{"compound": "Cs₂MgH₄", "space_group": "I4/mmm", "method": "DFT-HSE06", "average volume per atom [Å3/atom]": 20, "measured": "Cs2MgH4 (Pnma): volume = 23.59 Å³/atom (diffraction)"}
{"compound": "Hg₃Be₂Se₄Te", "space_group": "R3m", "method": "DFT-r2SCAN", "average volume per atom [Å3/atom]": 26}
{"compound": "BaSrZn₂Si₂", "space_group": "P-6m2", "method": "DFT-r2SCAN", "average volume per atom [Å3/atom]": 25}
{"compound": "LiH₃N₃C₃O₃Cl", "space_group": "R3m", "method": "DFT-PBEsol", "average volume per atom [Å3/atom]": 12, "measured": "volume = 11.57 Å³/atom (298 K, diffraction)"}
{"compound": "Ba₆Se₄S", "space_group": "C2/m", "method": "vdW-DF3-opt1", "average volume per atom [Å3/atom]": 38}
{"compound": "WAlSe₄", "space_group": "C2/m", "method": "DFT-r2SCAN", "average volume per atom [Å3/atom]": 22}
{"compound": "AuSi₄Sb₂", "space_group": "C2/m", "system": "ε_biax = -1% in the (001) plane", "method": "DFT-r2SCAN", "average volume per atom [Å3/atom]": 21}
{"compound": "cubic perovskite LaTiO₃", "method": "DFT-PBEsol", "average volume per atom [Å3/atom]": 12, "measured": "volume = 12.05 Å³/atom (diffraction)"}
{"compound": "BeO", "space_group": "Fm-3m", "method": "DFT-PBEsol", "average volume per atom [Å3/atom]": 6, "measured": "BeO (P63mc): volume = 6.90 Å³/atom (diffraction)"}
{"compound": "MgCoNi₃O₈", "space_group": "R-3m", "system": "ε_biax = +3% in the (11-20) plane", "method": "r2SCAN+rVV10", "average volume per atom [Å3/atom]": 10}
{"compound": "Sr2CoTaO6", "space_group": "Fm-3m", "method": "DFT-PBEsol", "average volume per atom [Å3/atom]": 12}
{"compound": "ScTe₄", "space_group": "P4/mcc", "method": "MACE-MPA-0 (machine-learned potential)", "average volume per atom [Å3/atom]": 33}